First-principles data

Measurements on BiSCl (Pnma) find a band gap of 1.89 eV (SbSI type). We ran PBE0@PBE on demicheleite-(Cl) (bismuth thiochloride) in Pnma, no. 62 and found that its calculated direct band gap is 3.281 eV.
We ran DFT (PBEsol) on PbFe2Cl6 in P-31m, no. 162 and found that its cell volume per atom is 23.5 Å³/atom.
When InGa7Te2Se6 in P3m1, no. 156 is calculated with BEEF-vdW, the cell volume per atom is 29.7 Å³/atom.
In experiments on PbZrO3 (Pbam), the volume is 14.25 Å³/atom (300 K, diffraction). When PbZrO3 in R-3c is calculated with HSE06 hybrid DFT, the cell volume per atom is 14.1 Å³/atom.
We ran SevenNet-l3i5 (machine-learned potential) on Sr2NiO4 in Fd-3m (remark: without LO-TO splitting) and found that its top zone-centre optical mode is 512 cm^-1.
We ran r2SCAN meta-GGA on K3SeO4F in I4/mcm, no. 140 (shear strain of +2.25% between the [100] and [001] directions) and found that its calculated direct band gap is 4.949 eV.
We ran r2SCAN meta-GGA on Ac2HfN2S2 in I4/mmm, no. 139 and found that its absorption edge at α = 10 μm⁻¹ is 3.060 eV, its optical reflectivity at a wavelength of 589 nm is 23.05 %, its 589 nm refractive index is 2.833, its extinction coefficient at 589 nm is 0.188, its 193 nm refractive index is 2.625 and its extinction coefficient at 193 nm is 1.683.
When C6H9FO4 in P212121 (at 2 GPa) is calculated with rVV10 (remark: doubtful: the cell isn't fully relaxed), the min. optical phonon freq. at Γ (imag. as negative) is 49.54 cm^-1.
When elemental tin in Cmcm, no. 63 ((001) plane strained biaxially by +3%) is calculated with r2SCAN meta-GGA, the largest Sn–ligand distance in the first coordination shell is 2.911 angstrom and the lattice strain Δd/d0 of the (001) planes is -1.760 %.
We ran rev-vdW-DF2 on ZrPt2S2Se4 in P3m1, no. 156 and found that its formation energy from the elements is -0.77 eV/atom.
When Hf2FeN in P63/mmc is calculated with r2SCAN meta-GGA, the ρ is 12.22 g/cm³, the average distance from each atom to its closest neighbor is 2.381 angstrom, the lattice constant a is 3.158 angstrom, the unit-cell parameter c is 13.44 angstrom and the average of the 12 shortest interatomic distances from the Fe site is 2.934 angstrom.
As measured, unstrained Nb2O5 (phase not stated) has an electron mass of 3 m_e (density-of-states). When N-diniobium pentoxide in C2/m, no. 12 ((001) plane strained biaxially by -2.4%) is calculated with DFT (PBEsol) (remark: doubtful: the cell isn't fully relaxed), the electron effective mass m* is 0.72 m_0.
We ran r2SCAN meta-GGA on La2Pt4InCd3 in P-4m2, no. 115 (remark: doubtful) and found that its D(E) averaged from about 0.2 eV below to about 0.2 eV above EF is 0.512 states/eV per atom.
We ran r2SCAN meta-GGA on MgZn5Se2Te4 in P3m1 (+0.75% uniaxial strain along [1-100]) and found that its E(ε) − E(0) is 0.271 meV/atom and its uniaxial normal stress (compression negative) is 0.475 GPa.
We ran r2SCAN meta-GGA on beta-trilithium tantalate (-3% uniaxial deformation along [100], cell otherwise fixed) and found that its electron effective mass m* is 1.69 m_0.
We ran SevenNet-l3i5+D3(BJ) (machine-learned potential) on Ba2AlNbO6 in Fm-3m and found that its cell volume per atom is 12.9 Å³/atom.